DFT results

Pd2Se3Sn (No. 147), neutral point defect V_{Se}, 36-atom cell, from the pure elements
functional: mBEEF
remark: doubtful: it includes the strain energy of another functional's geometry
formation energy: 1.02 eV

ordered PbSe0.5Te0.5(100) surface (No. 59), 17.7 Å film
functional: DFT (PBEsol)
electron affinity: 4.12 eV

Fe2Sb3 (No. 167)
functional: DFT (PBEsol)
remark: without LO-TO splitting
highest zone-center phonon: 278 cm⁻¹

FH2K2Rb (No. 139), neutral point defect V_{H}, 30-atom cell, from the pure elements
functional: SevenNet-l3i5 (machine-learned potential)
formation energy: 0.15 eV

calcium metavanadate (CaV2O6) (No. 15)
functional: DFT (PBEsol)
remark: without LO-TO splitting
highest zone-center phonon: 972 cm⁻¹
experiment: CaV2O6 (C2/m): highest zone-centre phonon = 958 cm⁻¹ (powder, Raman spectroscopy)

Ag12AlMg3 (No. 123), neutral point defect Al_{i}, 32-atom cell
functional: v2-sregTM
remark: doubtful
density of states within about 0.4 eV of the Fermi level: 0.318 states/eV per atom

La5P2S4Y (No. 1)
functional: DFT (PBEsol)
density of states within about 0.4 eV of the Fermi level: 0.425 states/eV per atom
energy of mixing from Y3PS2 and La3PS2 in the C2/m structure: 8.130 meV/atom

Ti2Ru (I4/mmm)
functional: hybrid DFT (HSE06)
density of states within about 0.4 eV of the Fermi level: 0.723 states/eV per atom

In2MgPo4 (No. 82), neutral point defect V_{In} (site 2 of 2), 35-atom cell, from the pure elements
functional: LAK
remark: doubtful: it includes the strain energy of another functional's geometry
formation energy: 2.39 eV

NbPd6Pt2(001) surface (No. 12), 17.7 Å film
functional: HISS
density of states within about 0.2 eV of the Fermi level: 0.465 states/eV per atom

Nb2Pd9Y (No. 123), neutral point defect V_{Nb}, 24-atom cell
functional: DFT (r2SCAN)
mean outward shift of the defect site's first shell of neighbours: -0.008 Å
largest shift of a host atom: 0.150 Å

Ti2Pd2GaSb (I-42d)
functional: DFT-LDA
remark: doubtful: it includes the strain energy of another functional's geometry
formation energy: -0.60 eV per atom